PBE gives MgAl (R-3m, #166) (remark: doubtful) an avg. Fermi velocity vF of 12.02 10⁵ m/s. As measured, AgGaSSe (alloy, I-42d) has a band gap of 2.33 eV (nanostructure, UV-vis absorption edge extrapolation). PBE+D3(BJ) predicts that AgGaSSe (P3m1) has a computed bandgap of 0.0 eV.